First-principles data

| Formula | Symmetry | Case | Method | Remark | Result | lab value |
|---|---|---|---|---|---|---|
| orthorhombic Co₂WB₄ | Immm | - | optB88-vdW | - | mean atomic volume 8.3 A^3/atom | - |
| hexagonal SnNi | P6₃/mmc | in the PtSn lattice | BLYP | - | near-Fermi-level density of states (DOS, window half-width ≈ 0.2 eV) 0.831 states/eV per atom; Fermi velocity averaged over the Fermi surface 4.897 10⁵ m/s; maximum local spin moment 0.000 Bohr magnetons | - |
| orthorhombic cobalt monosilicide | Immm | under +3.38% shear between [010] and [001] | DFT-r2SCAN | - | lowest Γ-point phonon frequency excluding acoustic modes (imaginary reported as negative) 184.6 cm-1 | - |
| Rb2KTlI4 | P2/m | - | revTPSS | doubtful: it includes the strain energy of another functional's geometry | ΔEf -1.40 eV per atom | - |
| orthorhombic MoZrN | Pmn2₁ | - | DFT-PBEsol | without LO-TO splitting | ω_max(Γ) 576 cm-1 | - |
| tetragonal PtNb₂ | I4/mcm | - | WC | - | near-Fermi-level density of states (DOS, window half-width ≈ 0.2 eV) 0.965 states/eV per atom | - |
| Sc2Se3 | C2/m | - | DFT-PBEsol | - | lowest Γ-point phonon frequency excluding acoustic modes (imaginary reported as negative) 58.56 cm-1 | - |
| trigonal germanium phosphide | P3̄m1 | - | rVV10 | - | mean atomic volume 22.1 A^3/atom | GeP (C2/m): volume 20.75 Å³/atom (90 K, diffraction) |
| Ag3TaSSe3 | R3m | -0.75% biaxial strain in the (0001) plane | DFT-r2SCAN | - | lowest Γ-point phonon frequency excluding acoustic modes (imaginary reported as negative) 35.25 cm-1; average high-frequency dielectric constant 4.892; static refractive index n(0) averaged over directions 2.212 | - |
| orthorhombic TiYNO₂ | I2₁2₁2₁ | - | DFT-r2SCAN | - | unit-cell parameter a 5.460 Å; length of lattice vector b 5.488 Å; c 7.661 Å; ρ_calc 5.289 g/cm^3; mean distance to the closest neighbouring atom 2.031 Å; average distance from Ti to its 6 nearest neighbors 1.997 Å | - |
| monoclinic Zn₃SbI₃ | Pm | - | DFT-PBEsol | - | CBM effective mass 0.16 mₑ | - |
| rhombohedral Zn₂Li₂PSb | R3m | - | SevenNet-0 (machine-learned potential) | - | C44 17.84 GPa; Poisson's ratio (Voigt–Reuss–Hill average) 0.323; longitudinal sound velocity vl (polycrystalline) 3.799 km/s; polycrystalline shear wave velocity 1.944 km/s; Debye temperature from elastic constants 243.1 K | - |